Within HSE06@PBE, the (110) surface of zinc-blende InP (space group F-43m) (16.8 Å film) is found to have a VBM depth below vacuum of 5.56 eV. In the lab, it shows an ionisation energy of 5.69 eV ((110) face, photoelectric threshold).